DFT results

* rhombohedral O6Sb2Sn (space group R3, rhombohedral), +0.5% uniaxial strain along [11-20]: DFT (LDA) calculated band gap 1.3 eV
* trigonal AlAsGaSb (space group P3m1, trigonal): PET-OMat-S (machine-learned potential) formation energy -0.2 eV/atom
* Sn3GeSSe7, sheet, +2% biaxial strain in its plane: DFT-PBEsol (remark: doubtful) electron affinity 5.6 eV
* HfSiO4 (space group F-43m): DFT-PBE electron effective mass 0.65 m_e
* orthorhombic MnNiPdPt (space group Pmmm, orthorhombic), +5.4% shear strain between [001] and [100]: TPSS density of states within about 0.2 eV of the Fermi level 0.813 states/eV per atom, mean Fermi velocity 3.582 10⁵ m/s, spin polarisation near the Fermi level -1.26 %, largest spin moment on one atom 3.605 μB
* rutile (titania): DFT-PBEsol (remark: without LO-TO splitting) highest zone-center phonon 794 cm-1 [lab value: highest zone-centre phonon 828 cm⁻¹ (300 K, polarised Raman)]
* monoclinic ordered GeS0.25Se0.75 (space group Pm, monoclinic), at 6 GPa: HSE06@PBE calculated smallest direct gap 1.197 eV
* trigonal C3HfTaV (space group P-3m1, trigonal), P-3m1 order with 17% unlike pairs: DFT-PBE formation energy -0.7 eV/atom
* C (space group Fd-3m): DFT (r2SCAN) volume 6 Å³/atom [lab value: volume 5.67 Å³/atom (293 K, diffraction)]
* cubic CNi3Zn (space group Pm-3m, cubic): DFT-PBEsol density 8.160 g/cm³, mean distance to the nearest neighbour 2.015 Å, lattice constant a 3.722 Å, mean distance from the Zn site to its 12 nearest neighbours 2.632 Å
* hexagonal CoCu (space group P-6m2, hexagonal): EAM (force field) shear modulus (Hill average) 60.96 GPa, Young's modulus (Hill average) 159.8 GPa, elastic constant C11 236.1 GPa, elastic constant C12 120.5 GPa, elastic constant C13 71.90 GPa, elastic constant C33 267.8 GPa
* tetragonal CaNi2P2 (space group I4/mmm, tetragonal), +1.2% uniaxial strain along [001]: DFT-PBEsol volume 14 Å³/atom
* trigonal MoSSe (space group P-3m1, trigonal), -1.5% biaxial strain in the (0001) plane: GW (G0W0@PBE) (remark: doubtful) calculated band gap 1.1 eV [lab value: MoSSe (P3m1): optical gap 1.78 eV (film, 1 layer, 0 K, photoluminescence of the neutral exciton)]
* ZnO (space group F-43m): PBE+D3(BJ) volume 12 Å³/atom [lab value: ZnO (P63mc): volume 11.90 Å³/atom (293 K, diffraction)]
* hexagonal LaLi4Rb (space group P6/mmm, hexagonal), -3% uniaxial strain along [0001]: DFT (LDA) density of states within about 0.2 eV of the Fermi level 0.884 states/eV per atom, energy relative to the unstrained cell 1.419 meV/atom, uniaxial stress, positive in tension -0.362 GPa
* cubic barium titanium oxide (space group Pm-3m, cubic), -1% biaxial strain in the (001) plane: PET-OMat-S (machine-learned potential) volume 13 Å³/atom [lab value: unstrained BaTiO3 (Pm-3m): volume 12.86 Å³/atom (diffraction)]
* MgSiO3 (space group C2/m), +3% biaxial strain in the (100) plane: PBE0@PBE calculated smallest direct gap 7.309 eV [lab value: unstrained MgSiO3 (enstatite, Pbca): band gap 8.8 eV (300 K, normal-incidence specular reflectance)]
* orthorhombic O6Pb2ScTa (space group Pmm2, orthorhombic), +1% biaxial strain in the (001) plane, other dimensions held: DFT-PBEsol (remark: without LO-TO splitting) highest zone-center phonon 720 cm-1 [lab value: unstrained O6Pb2ScTa (Fm-3m): highest zone-centre phonon 823 cm⁻¹ (single crystal, Raman scattering)]
* trigonal Co7Ir3 (space group P3m1, trigonal), -0.5% biaxial strain in the (0001) plane: DFT-PBEsol lattice constant a 2.587 Å, lattice constant c 20.21 Å, density 14.02 g/cm³, mean distance to the nearest neighbour 2.478 Å, shortest distance from Co to its first shell of neighbours 2.420 Å, longest distance from Co to its first shell of neighbours 2.587 Å
* rhombohedral AlAs6Ga7P2 (space group R3, rhombohedral), +2.4% biaxial strain in the (0001) plane: hybrid DFT (HSE06) calculated smallest direct gap 0.316 eV
* SnGeO4 (space group Cmmm): PET-OMat-S (machine-learned potential) bulk modulus 186 GPa
* hexagonal Ba2CuSe3 (space group P-6, hexagonal): DFT-PBEsol density of states at the Fermi level 1.460 states/eV per atom
* monoclinic GeSiTaTi (space group Cm, monoclinic), +1.8% shear strain between [001] and [010]: DFT-PBE mean distance to the nearest neighbour 2.590 Å, shortest distance from Si to its first shell of neighbours 2.553 Å, longest distance from Si to its first shell of neighbours 2.834 Å
* rhombohedral La4O12Zr3 (space group R-3, rhombohedral): PET-MAD-S 1.6 (machine-learned potential) volume 14 Å³/atom
* Co2NiAl6 (space group P-3m1): PET-OMat-S (machine-learned potential) (remark: without LO-TO splitting) highest zone-center phonon 311 cm-1
* orthorhombic NiPt3Si4 (space group Pmc21, orthorhombic): DFT-PBEsol (remark: doubtful: it includes the strain energy of another functional's geometry) formation energy -0.7 eV/atom
* Y2GeHfO7 (space group Cm): DFT-PBE density 5.277 g/cm³, mean distance to the nearest neighbour 1.926 Å, lattice constant a 6.925 Å, lattice constant b 9.407 Å, lattice constant c 5.336 Å, β of the conventional cell 101.6 °
* orthorhombic NbO5Ta (space group Cmcm, orthorhombic), at 2 GPa: DFT-PBE lattice constant a 7.424 Å, lattice constant b 9.514 Å, lattice constant c 7.454 Å, density 4.465 g/cm³, mean distance to the nearest neighbour 1.907 Å, shortest distance from Ta to its first shell of neighbours 1.879 Å
* orthorhombic O4RuW (space group Cmmm, orthorhombic): DFT-PBE volume 11 Å³/atom
* Cd3Zn2S3Se2 (space group Cm): DFT (r2SCAN) formation energy -0.8 eV/atom
* tetragonal ordered Ge0.5Si0.5O2 (space group I41md, tetragonal), +0.5% uniaxial strain along [110]: rigid-ion Morse (force field) energy relative to the unstrained cell 0.236 meV/atom, uniaxial stress, positive in tension 1.649 GPa
* monoclinic Li2O6SbTa (space group C2/m, monoclinic): DFT (LDA) calculated smallest direct gap 3.345 eV